Simulation summary

With r²SCAN+rVV10, we obtain for mercuric sulfate (HgSO4) (Pmn2_1) an enthalpy of formation of -1.2 eV per atom. In the lab, HgSO4 (Pmn21) shows a formation enthalpy of -707.4 kJ/mol (powder, standard thermochemical table).

With r2SCAN, we obtain for TiIn7 (Amm2) an enthalpy of formation of -0.1 eV per atom.

Calculations on LiRh3H8 (Pm-3m) with PBEsol yield an enthalpy of formation of -0.2 eV per atom.

Calculations on TiGe2F6 (C2/m) with r²SCAN+D4 yield an enthalpy of formation of -2.6 eV per atom.

Calculations on CsPSe3 (C2/c) with r²SCAN+rVV10 yield an enthalpy of formation of -0.6 eV per atom.

With r2SCAN, we obtain for CsWAsO6 (P312) an enthalpy of formation of -1.9 eV per atom.

With r2SCAN, we obtain for CsCaTaO4 (R-3) an enthalpy of formation of -3.0 eV per atom.

With r²SCAN+rVV10, we obtain for wurtzite AlN (P63mc) an enthalpy of formation of -1.7 eV per atom. As measured, it has a formation enthalpy of -318.4 kJ/mol (wurtzite, 300 K).

Calculations on Ta3Te3Se (P6_3/m) (spin-unpolarized) with r²SCAN+rVV10 yield an enthalpy of formation of -0.5 eV per atom.

With r²SCAN+rVV10, we obtain for K2InSb2 (C2/m) an enthalpy of formation of -0.5 eV per atom.

Calculations on BaMg2In2 (I4/mmm) with r²SCAN+rVV10 yield an enthalpy of formation of -0.4 eV per atom.

With r2SCAN, we obtain for LiMgHfH5 (P3m1) an enthalpy of formation of -0.4 eV per atom.

Calculations on L12 MnPt3 with r2SCAN yield an enthalpy of formation of -0.5 eV per atom.

With r2SCAN, we obtain for YCu2Ag3 (P6/mmm) an enthalpy of formation of -0.1 eV per atom.

Calculations on NaBa3Bi4O12 (Im-3m) with r2SCAN yield an enthalpy of formation of -1.8 eV per atom.

With r²SCAN+rVV10, we obtain for Ba2ZnSi3 (Imm2) an enthalpy of formation of -0.5 eV per atom.

Calculations on Hg3ScOF7 (P3m1) with r²SCAN+D4 yield an enthalpy of formation of -2.2 eV per atom.

With r²SCAN+rVV10, we obtain for Cs2Hf2O5 (C2/m) an enthalpy of formation of -3.1 eV per atom.

With r2SCAN, we obtain for MgAl2SiP4 (I-4) an enthalpy of formation of -0.6 eV per atom.

With r2SCAN, we obtain for platinum cobaltate (CoPtO2) (P6_3/mmc) an enthalpy of formation of -1.1 eV per atom.

With r2SCAN, we obtain for K2NbSbO6 (R-3m) an enthalpy of formation of -2.3 eV per atom.

With r²SCAN+rVV10, we obtain for ScInS3 (R-3) an enthalpy of formation of -1.5 eV per atom.

With r2SCAN, we obtain for CaHo3Ni4B16 (I4mm) an enthalpy of formation of -0.6 eV per atom.

With PBEsol, we obtain for Sc2CuGa (Fm-3m) an enthalpy of formation of -0.5 eV per atom.

Calculations on Ca3TlO (Pm-3m) with r2SCAN yield an enthalpy of formation of -1.6 eV per atom.

With r2SCAN, we obtain for LaBe2Al (R3m) an enthalpy of formation of -0.1 eV per atom.

Calculations on Li3Ca4RhN4 (Cmmm) with r2SCAN yield an enthalpy of formation of -0.7 eV per atom.

With r2SCAN, we obtain for CaAlSiH (P4/nmm) an enthalpy of formation of -0.5 eV per atom.

Calculations on Cs3K2AuSb2 (P63/mmc) with r²SCAN+rVV10 yield an enthalpy of formation of -0.6 eV per atom.

With r²SCAN+rVV10, we obtain for LaCuP (P6_3/mmc) an enthalpy of formation of -1.1 eV per atom.

Calculations on 312 MAX phase Hf3SnC2 with r2SCAN yield an enthalpy of formation of -0.9 eV per atom.

With r2SCAN, we obtain for TaSi (P2_13) an enthalpy of formation of -0.5 eV per atom.